Simulation summary

Compound  Symmetry  Case  Functional  Remark  Result  lab value
orthorhombic Cu2SiSe3  Cmc21, No. 36  gallium on the silicon site (Ga_Si), 1 in every 6 substituted  DFT-HSE06  -  calculated widest band gap in the vicinity of the Fermi level 1.602 eV; calculated occupied-unoccupied gap 0.000 eV  -
orthorhombic InAlPAs  I212121, No. 24  -  DFT (LDA)  -  calculated widest band gap in the vicinity of the Fermi level 1.064 eV; calculated occupied-unoccupied gap 1.064 eV  -
orthorhombic ordered ZnCl1.5Br0.5  Pmm2, No. 25  sulfur on the chlorine site (S_Cl) (site 3 of 3), 1 in every 12 substituted  DFT (LDA)  -  calculated widest band gap in the vicinity of the Fermi level 2.472 eV; calculated occupied-unoccupied gap 0.245 eV  -
monoclinic digallium trisulfide  -  arsenic on the sulfur site (As_S) (site 1 of 3), 1 in every 24 substituted  B3PW91  doubtful  calculated widest band gap in the vicinity of the Fermi level 1.532 eV  undoped Ga2S3 (monoclinic, Cc): band gap = 3.05 eV (single crystal, 300 K, thermoreflectance)
Zn6S5Se  Pm  neutral S interstitial, 24-atom cell  HISS  -  calculated widest band gap in the vicinity of the Fermi level 2.963 eV; calculated occupied-unoccupied gap 2.963 eV  -
tetragonal hafnium(IV) oxide  -  bismuth on the hafnium site (Bi_Hf), 1 in every 16 substituted  r2SCAN+D3(BJ)-ATM  -  calculated widest band gap in the vicinity of the Fermi level 3.588 eV; calculated occupied-unoccupied gap 0.395 eV  undoped HfO2 (monoclinic, P21/c): band gap = 5.8 eV
cubic BaY2O4 (barium yttrium oxide)  Fd-3m, No. 227  neutral yttrium interstitial (Y_i), simulation box of 28 atoms  HISS  doubtful: the cell, or its vacuum, may be too small for this result  calculated widest band gap in the vicinity of the Fermi level 4.169 eV  -
trigonal AlSiP  P3m1, No. 156  indium on the aluminum site (In_Al) (next to 3 P and 1 Si), 1 in every 18 substituted  DFT-HSE06  -  calculated widest band gap in the vicinity of the Fermi level 1.806 eV; calculated occupied-unoccupied gap 1.806 eV  -
tetragonal MgInAlTe4  I-4, No. 82  lead on the indium site (Pb_In), 1 in every 5 substituted  DFT-HSE06  -  calculated widest band gap in the vicinity of the Fermi level 1.536 eV; calculated occupied-unoccupied gap 0.000 eV  -
monoclinic Cd2Zn4S3Se3  Pm, No. 6  -  DFT-HSE06  -  calculated widest band gap in the vicinity of the Fermi level 2.191 eV; calculated occupied-unoccupied gap 2.191 eV  -
baddeleyite titanium(IV) oxide  -  -  DFT-HSE06  -  calculated widest band gap in the vicinity of the Fermi level 3.925 eV; calculated occupied-unoccupied gap 3.925 eV  TiO2 (tetragonal): band gap = 3.05 eV
alpha-divanadium pentoxide  Pmmn, No. 59  gold on the vanadium site (Au_V), 1 in every 8 substituted  DFT-r2SCAN  -  calculated widest band gap in the vicinity of the Fermi level 0.885 eV; calculated occupied-unoccupied gap 0.265 eV  undoped V2O5 (Pmmn): band gap = 2.3 eV
orthorhombic Zn3Se2Te  C222, No. 21  neutral hydrogen in an interstitial position (H_i), simulation box of 24 atoms  r2SCAN+SOC  -  calculated widest band gap in the vicinity of the Fermi level 1.477 eV; calculated occupied-unoccupied gap 0.000 eV  -
SnGe3O8  P2/m  neutral O vacancy (site 4 of 4), 48-atom cell  revPBE0  -  calculated widest band gap in the vicinity of the Fermi level 2.782 eV; calculated occupied-unoccupied gap 2.782 eV  -
trigonal Sc2InAl3N6  P-3m1, No. 164  neutral nitrogen interstitial (N_i), simulation box of 48 atoms  DFT-r2SCAN  -  calculated widest band gap in the vicinity of the Fermi level 1.150 eV; calculated occupied-unoccupied gap 0.000 eV  -
monoclinic LuScTa2O8  P2, No. 3  zirconium on the tantalum site (Zr_Ta) (site 2 of 2), 1 in every 4 substituted  DFT-HSE06  -  calculated widest band gap in the vicinity of the Fermi level 5.274 eV; calculated occupied-unoccupied gap 0.264 eV; net spin magnetic moment per cell 1 μB; max. atomic spin moment m_s 0.301 μB  -
triclinic Ba2PN3  P-1, No. 2  -  TASK  -  calculated widest band gap in the vicinity of the Fermi level 3.150 eV; calculated occupied-unoccupied gap 3.150 eV  -
stannite Ag2CdGeSe4  -  -  r2SCANh  -  calculated widest band gap in the vicinity of the Fermi level 0.924 eV; calculated occupied-unoccupied gap 0.924 eV  -
delafossite CuGaO2  R-3m  -  SCAN+rVV10  -  calculated widest band gap in the vicinity of the Fermi level 1.209 eV; calculated occupied-unoccupied gap 1.209 eV  band gap = 2.55 eV (powder, optical absorption)
CdIn2O4  I41/amd  V substituting for Cd, 1 in 4  optPBE-vdW  doubtful: the moment doesn't fit the electron count, so bands are partly filled on this k-mesh  calculated widest band gap in the vicinity of the Fermi level 1.220 eV; calculated occupied-unoccupied gap 0.000 eV  -
SrLuCuSe3  Cmcm  Te substituting for Se (5-fold site), 1 in 18  DSH  -  calculated widest band gap in the vicinity of the Fermi level 2.266 eV; calculated occupied-unoccupied gap 2.266 eV  -
trirutile-type magnesium ditantalate  -  -  revPBE0  -  calculated widest band gap in the vicinity of the Fermi level 5.206 eV; calculated occupied-unoccupied gap 5.206 eV  band gap = 4.28 eV (absorption edge in optical transmission)
triclinic Sn3Si5C2Ge6  P1, No. 1  aluminum on the tin site (Al_Sn) (next to 1 C), 1 in every 6 substituted  DFT-HSE06  -  calculated widest band gap in the vicinity of the Fermi level 0.250 eV; calculated occupied-unoccupied gap 0.000 eV  -
Si2SSe3  Cm  Cl substituting for Se (site 3 of 3), 1 in 18  r2SCAN+rVV10  -  calculated widest band gap in the vicinity of the Fermi level 1.981 eV; calculated occupied-unoccupied gap 0.339 eV  -
pyrite-type platinum diphosphide  -  neutral hydrogen in an interstitial position (H_i), simulation box of 24 atoms  DFT-PBEsol  -  calculated widest band gap in the vicinity of the Fermi level 0.789 eV; calculated occupied-unoccupied gap 0.000 eV  -
monoclinic In6P5As  Pm, No. 6  -  M08-SO  -  calculated widest band gap in the vicinity of the Fermi level 2.583 eV; calculated occupied-unoccupied gap 2.583 eV  -
Bi2O2Se  I4/mmm  Y substituting for Bi, 1 in 10  DFT-HSE06  -  calculated widest band gap in the vicinity of the Fermi level 1.514 eV; calculated occupied-unoccupied gap 1.514 eV  -
tetragonal BaSrCa2Sb2O  I4mm, No. 107  nitrogen on the oxygen site (N_O), 1 in every 5 substituted  DFT-HSE06  -  calculated widest band gap in the vicinity of the Fermi level 1.183 eV; calculated occupied-unoccupied gap 0.000 eV  -
diamond-cubic Ge  Fd-3m  Mo substituting for Ge, 1 in 54  evGW0@r2SCAN  doubtful: the step to a band edge, which was taken from another method's bands, may not hold here  calculated widest band gap in the vicinity of the Fermi level 0.558 eV; calculated occupied-unoccupied gap 0.558 eV  -
MnO2  Fd-3m  neutral O vacancy, 24-atom cell  r2SCANh  not the ground state; doubtful  calculated widest band gap in the vicinity of the Fermi level 0.972 eV  undoped MnO2 (β, P42/mnm): band gap = 0.26 eV
TlIn4I5  C2/m  Cd substituting for In (site 2 of 2), 1 in 12  DFT-HSE06  doubtful  calculated widest band gap in the vicinity of the Fermi level 0.777 eV  -
orthorhombic KCd2F5  Immm, No. 71  bromine on the fluorine site (Br_F) (3-fold site), 1 in every 20 substituted  PBEsol0  -  calculated widest band gap in the vicinity of the Fermi level 5.194 eV; calculated occupied-unoccupied gap 5.194 eV  -